Formula & Symmetry & System & Method & Result & experiment \\
\hline
SnSiO4 & Cmmm & - & DFT (PBEsol) & unit-cell edge length a 6.275 Å; b-axis lattice constant 6.437 Å; unit-cell edge length c 2.956 Å; D_calc 5.862 g/cm³; average nearest-neighbor distance 1.839 Å; shortest Si nearest-neighbour distance 1.761 Å & - \\
orthorhombic PtSi & - & - & DFT (PBEsol) & unit-cell edge length a 5.573 Å; b-axis lattice constant 3.610 Å; unit-cell edge length c 5.923 Å; D_calc 12.44 g/cm³; average nearest-neighbor distance 2.422 Å; minimum distance from Pt to any other atom 2.422 Å & a = 5.61, b = 3.6, c = 5.95 Å (powder, X-ray diffraction, on the paper's own axes), density = 12.4 g/cm³ (MnP type) \\
Y2S2Te & I4/mmm & under 2 GPa pressure & DFT (PBEsol) & unit-cell edge length a 4.344 Å; unit-cell edge length c 13.24 Å; D_calc 4.911 g/cm³; average nearest-neighbor distance 2.807 Å; mean distance between the yttrium site and the 4 closest atoms 2.611 Å & - \\
WMo2ReS8 & P3m1 & +2.4% isotropic strain within the (0001) plane & PBE+D3(BJ) & unit-cell edge length a 3.224 Å; unit-cell edge length c 23.78 Å; D_calc 6.349 g/cm³; average nearest-neighbor distance 2.411 Å; shortest Mo nearest-neighbour distance 2.416 Å; first-shell Mo bond distance (max.) 2.416 Å & - \\